Computed values

Crystal  Space group  System  Functional  Remark  Highest Γ-point phonon frequency [1/cm]  experimental value
InB2N3  Cmc21, No. 36  -  GGA-PBEsol  without LO-TO splitting  1034  -
SiH  P-3m1  -  rev-vdW-DF2  without LO-TO splitting  2121  -
WMoN2  P3m1, No. 156  -  PET-OMat-S (machine-learned potential)  without LO-TO splitting  621  -
SnGeSe2  -  free-standing 2D crystal, -1% uniaxial strain along a shortest lattice vector  DFT-LDA  without LO-TO splitting  224  -
Zr3Ag4Ge2  P-62m  -  DFT-LDA  without LO-TO splitting  236  -
CoNiAs2  P-3m1, No. 164  -  vdW-DF2  without LO-TO splitting  244  -
In4P2AsSb  Pm, No. 6  -  PET-OMat-S+D3(BJ) (machine-learned potential)  without LO-TO splitting  297  -
GeSi7  P-4m2, No. 115  -3% biaxial strain in the (001) plane, other dimensions held  Tersoff (force field)  without LO-TO splitting  573  -
B1 ScN  -  -2.4% uniaxial strain along [110]  PET-MAD-S 1.6 (machine-learned potential)  without LO-TO splitting  396  ScN (Fm-3m): highest zone-centre phonon = 340.7 cm⁻¹ (film, spectroscopic ellipsometry)
Ga4Se3S  P3m1  -3.6% biaxial strain in the (0001) plane, other dimensions held  SevenNet-l3i5+D3(BJ) (machine-learned potential)  without LO-TO splitting  328  unstrained Ga4Se3S (alloy, P-6m2): highest zone-centre phonon = 324.9 cm⁻¹ (300 K, Raman scattering)
Sc2CO  P3m1, No. 156  on the lattice of Ga2CO  GGA-PBE  without LO-TO splitting  722  -
SnSi3Ge4  I-42m, No. 121  +3.6% shear strain between [001] and [110]  r²SCAN  without LO-TO splitting  410  -
LuIn3O6  R3, No. 146  -  SevenNet-0+D3(BJ) (machine-learned potential)  without LO-TO splitting  577  -
CsBa2Br5  I4/mcm, No. 140  -  PET-OMAD-S (machine-learned potential)  without LO-TO splitting  144  -
PtNiCu2Al4  Pmmm  -  GGA-PBE  without LO-TO splitting  386  -
PrN  Fm-3m, No. 225  -  SevenNet-0 (machine-learned potential)  without LO-TO splitting  165  -
MgAg2In  Fm-3m, No. 225  on the lattice of MgAg2Cd  PET-OMat-S (machine-learned potential)  without LO-TO splitting  194  -
beta-Ti3Au  Pm-3n  -0.8% biaxial strain in the (001) plane  EAM (force field)  without LO-TO splitting  385  -
MnLi2Sn  Fm-3m, No. 225  -  GGA-PBE  without LO-TO splitting  367  -
In2AlN3  Imm2, No. 44  -1.2% uniaxial strain along [001]  SevenNet-l3i5+D3(BJ) (machine-learned potential)  without LO-TO splitting  680  -
rock-salt AgCl  -  -  r²SCAN  without LO-TO splitting  116  highest zone-centre phonon = 119 cm⁻¹ (25 K, far-infrared reflection)
Mg2SbCl  R3m, No. 160  -  PBE+D3(BJ)  without LO-TO splitting  299  -
WC-type NbN  P-6m2, No. 187  +1% uniaxial strain along [0001]  DFT-LDA  without LO-TO splitting  544  -
Cd2SeTe  P3m1, No. 156  -  Stillinger-Weber (force field)  without LO-TO splitting  241  -
S  P3221, No. 154  -  r2SCAN+D3(BJ)  without LO-TO splitting  509  S (orthorhombic (rhombic), Fddd): highest zone-centre phonon = 473 cm⁻¹ (polycrystal, 300 K, Raman-active Ag internal mode, Raman scattering)
LaLuO3  P3m1, No. 156  -0.8% biaxial strain in the (0001) plane  GGA-PBEsol  without LO-TO splitting  526  -
HfZr  P-6m2  -  GGA-PBE  without LO-TO splitting  125  -
Si7C4Ge3  Imm2  -  MACE-MPA-0 (machine-learned potential)  without LO-TO splitting  595  -
HgZnSeTe  R3m  -  DFT-LDA  without LO-TO splitting  217  -
Ge  -  -  GGA-PBEsol  without LO-TO splitting  286  highest zone-centre phonon = 301 cm⁻¹ (Raman spectroscopy)
GaAs  -  -  optB88-vdW  without LO-TO splitting  249  highest zone-centre phonon = 267.5 cm⁻¹ (zone-centre TO phonon)
4H-SiC  -  -0.75% biaxial strain in the (0001) plane  GGA-PBE  without LO-TO splitting  902  unstrained SiC (3C (zinc blende), F-43m): highest zone-centre phonon = 797.5 cm⁻¹ (292 K, FTIR reflectance)